{"formula": "trigonal intermetallic CsSn2", "sg": "P-3m1", "xc": "PBEsol", "net spin moment [μB/atom]": 0.00}
{"formula": "orthorhombic sodium yttrium silicide (NaYSi2)", "sg": "Amm2", "xc": "r²SCAN", "current spin polarization P (majority minus minority) [%]": 0.0}
{"formula": "β-MoGe2", "sg": "I4/mmm", "xc": "r²SCAN", "calculated electronic band gap [eV]": 0.00, "lab value": "MoGe2 (phase not stated): band gap = 0 eV (metallic, no gap)"}
{"formula": "orthorhombic calcium indium nitride (Ca4In2N)", "sg": "Cmmm", "xc": "PBEsol with the coupling to phonons", "γ [mJ/(mol K²)]": 7.25}
{"formula": "wurtzite-stannite Cu2ZnGeS4", "sg": "Pmn21", "xc": "r2SCAN+rVV10", "volume [Å^3/atom]": 18.3}
{"formula": "orthorhombic intermetallic Lu2Al", "sg": "Pnma", "xc": "r2SCAN+rVV10", "crystal density [g/cm^3]": 8.77, "energy relative to competing phases [meV/atom]": -27, "cohesion energy [eV/atom]": 4.64, "density of states at the Fermi level [per eV per atom]": 0.65}
{"formula": "trigonal BiTeI", "sg": "P3m1", "xc": "vdW-DF3-opt2", "net spin moment [μB/atom]": 0.00}
{"formula": "PdSnS", "sg": "R3", "xc": "HSE06", "ΔH_f [eV/atom]": -0.56}
{"formula": "K2ZrGeSe4", "sg": "I-42m", "xc": "r²SCAN", "crystal density [g/cm^3]": 3.89, "energy relative to competing phases [meV/atom]": 116, "cohesion energy [eV/atom]": 3.84}
{"formula": "AgAuZn2", "sg": "Fm-3m", "xc": "r²SCAN", "ΔH_f [eV/atom]": -0.16}
{"formula": "cubic cesium magnesium fluoride (CsMgF3)", "sg": "Pm-3m", "xc": "HSE06", "net spin moment [μB/atom]": 0.00}
{"formula": "rhombohedral AgGeBr3", "sg": "R3c", "xc": "HSE06", "calculated minimum direct band gap [eV]": 2.92}
{"formula": "β-Y2Si2O7", "sg": "C2/m", "xc": "r²SCAN", "optical permittivity ε_opt": 3.06, "lowest zone-center optical phonon frequency [cm^-1]": 111, "top of the phonon spectrum at Γ with the LO–TO correction applied [cm^-1]": 1147}
{"formula": "trigonal thallium palladium selenide (TlPd2Se3)", "sg": "P-3m1", "xc": "r²SCAN", "net spin moment [μB/atom]": 0.00}
{"formula": "cubic intermetallic Nb4ReOs3", "sg": "Im-3m", "xc": "PBE0", "net spin moment [μB/atom]": 0.00}
{"formula": "B2 MgLa", "xc": "r²SCAN", "volume [Å^3/atom]": 31.5, "lab value": "volume = 31.05 Å³/atom (diffraction)"}
{"formula": "orthorhombic HgBrF", "sg": "Pmmn", "xc": "DD-r2SCANH with spin-orbit coupling", "calculated electronic band gap [eV]": 2.91}
{"formula": "chalcopyrite ZnSiAs2", "sg": "I-42d", "xc": "r²SCAN", "conduction-band effective mass [m_e]": 0.35}
{"formula": "trigonal AlSiCN", "sg": "P3m1", "xc": "r2SCAN+rVV10", "ΔH_f [eV/atom]": -0.96}
{"formula": "KPd2In", "sg": "Pnma", "case": "no spin", "xc": "r²SCAN", "ΔH_f [eV/atom]": -0.27}
{"formula": "Hg2W2TeSe3", "sg": "P3m1", "xc": "r2SCAN+rVV10", "calculated electronic band gap [eV]": 1.04}
{"formula": "cubic lithium thallium antimonide (Li2TlSb)", "sg": "Fm-3m", "xc": "HSE06", "net spin moment [μB/atom]": 0.00}
{"formula": "rhombohedral SbI3", "sg": "R-3", "xc": "HSE06+D3", "volume [Å^3/atom]": 38.7, "lab value": "volume = 42.20 Å³/atom (diffraction)"}
{"formula": "Li2ZnGa", "sg": "P63/mmc", "xc": "r2SCAN+rVV10", "ΔH_f [eV/atom]": -0.21}